Computed values

LiSc2Si2 (P4/mbm)
functional: DFT (PBE)
formation energy from the elements: -0.6 eV per atom

Cs2RbAs (F-43m)
functional: r2SCAN meta-GGA
calculated energy band gap: 1.2 eV

Bi2TeO6 (P21/c)
functional: r2SCAN meta-GGA
formation energy from the elements: -1.3 eV per atom

PtAg3 (R-3m)
functional: r2SCAN meta-GGA
density: 13.03 g cm⁻³
energy above the lowest-energy combination of other phases: 6 meV per atom
energy of cohesion: 3.61 eV per atom
density of states at the Fermi energy: 0.33 per eV per atom

NaAuTlAs (Ama2), no spin
functional: r²SCAN+rVV10
density: 8.65 g cm⁻³
energy of cohesion: 2.86 eV per atom
density of states at the Fermi energy: 0.14 per eV per atom

RbPoF5 (I4mm)
functional: G0W0 with spin-orbit coupling
calculated energy band gap: 8.9 eV

Rb2ZrF6 (P-3m1)
functional: r²SCAN+rVV10
density: 4.18 g cm⁻³
energy above the lowest-energy combination of other phases: 15 meV per atom
energy of cohesion: 5.15 eV per atom

iron monoselenide (P4/nmm)
functional: HSE06 hybrid DFT
calculated energy band gap: 1.6 eV

tungsten(VI) chloride (Cm)
functional: HSE06 hybrid DFT
calculated direct gap E_g^dir: 2.17 eV

NaB2AsO6 (P1)
functional: r2SCAN meta-GGA
density: 3.13 g cm⁻³
energy above the lowest-energy combination of other phases: 34 meV per atom
energy of cohesion: 5.41 eV per atom

NiIr (P63/mmc)
functional: r2SCAN meta-GGA
max. atomic moment: 0.92 Bohr magnetons
μ_0M: 0.66 T
modulus of the electron spin polarization P(E_F): 27 %
lowest energy among non-FM spin configurations, referenced to FM: 35.6 meV per magnetic atom

Cs3Sc2Cl9 (P-3m1)
functional: r²SCAN+rVV10
net magnetic moment μ: 0.0 μB per atom

diterbium trisulfide (R-3c), permittivity: PBEsol
functional: an optimally tuned hybrid (PBE-based, from PBEsol's permittivity)
remark: 4f levels left out
calculated difference between the minimum direct gap and the fundamental gap with the optimally tuned hybrid functional: 0.26 eV
tuned fraction of short-range exact exchange: 34.1 %
Wannier spread Ω of the orbital used for tuning: 2.17 Å²

Cu2SnS3 (Imm2)
functional: r²SCAN+rVV10
formation energy from the elements: -0.4 eV per atom
lab value: Cu2SnS3 (Cc): formation enthalpy -263.8 kJ/mol (powder, measured enthalpy of 2CuS + SnS reaction)

SrNiGe2As (I4mm)
functional: r2SCAN meta-GGA
formation energy from the elements: -0.5 eV per atom

TmCrTeO6 (P-31c)
functional: r²SCAN+U
remark: 4f levels left out
calculated direct gap E_g^dir: 3.37 eV

copper antimony disulphide (Pnma)
functional: DFT (PBE)
density: 4.39 g cm⁻³
energy above the lowest-energy combination of other phases: 35 meV per atom
energy of cohesion: 3.30 eV per atom
lab value: density 4.95 g/cm³ (chalcostibite, natural mineral)

barium calcium carbonate (P63/m)
functional: DD-r²SCANH with spin-orbit coupling
energy by which the lowest direct gap exceeds the band gap with the DD-r2SCANH functional: 0.00 eV

KReCl6 (P42/m)
functional: r2SCAN meta-GGA
formation energy from the elements: -1.2 eV per atom

LiH (I-43d)
functional: DFT (PBE)
bulk modulus: 25 GPa
lab value: LiH (Fm-3m): bulk modulus 33.7 GPa

Li2AlCrO4 (P2/m), u: 6.0, double counting: following, kelvin: 600
functional: PBEsol+DMFT at 600 K with U = 6 eV, paramagnetic
E_g (DMFT, paramagnetic): 2.8 eV
max. long-lived local moment m_z (DMFT, PM phase): 2.9 Bohr magnetons
largest single-axis instantaneous local moment from dynamical mean-field theory: 3.05 Bohr magnetons

K2SiTe3 (C2/m)
functional: r2SCAN meta-GGA
density: 3.45 g cm⁻³
energy above the lowest-energy combination of other phases: 12 meV per atom
energy of cohesion: 2.98 eV per atom

AlSiCN (P3m1)
functional: HSEsol
formation energy from the elements: -0.9 eV per atom

Ag3FeCl6 (R3)
functional: r²SCAN+rVV10
calculated direct gap E_g^dir: 0.78 eV

Sc2Ni (I4/mcm)
functional: DFT (PBE)
V/N: 19 Å³/atom

CsAgCl2 (Cccm)
functional: r2SCAN meta-GGA
density: 4.00 g cm⁻³
energy above the lowest-energy combination of other phases: 41 meV per atom

LaYCo6Ni4 (P6/mmm)
functional: r2SCAN meta-GGA
V/N: 14 Å³/atom

CaMnTi2O6 (P42mc)
functional: r²SCAN+U
formation energy from the elements: -3.1 eV per atom

Ca2AsH (R-3m)
functional: r2SCAN meta-GGA
formation energy from the elements: -1.0 eV per atom

BaCo2Zn2B (P4/mmm)
functional: r2SCAN meta-GGA
bulk modulus: 76 GPa

RbLaS2 (R-3m)
functional: DD-r²SCANH with spin-orbit coupling
calculated energy band gap: 4.2 eV
lab value: RbLaS2 (R-3m): band gap 3.84 eV (doped, band edge in photoluminescence excitation)

KOsO3 (Fd-3m)
functional: r²SCAN+rVV10
calculated direct gap E_g^dir: 0.69 eV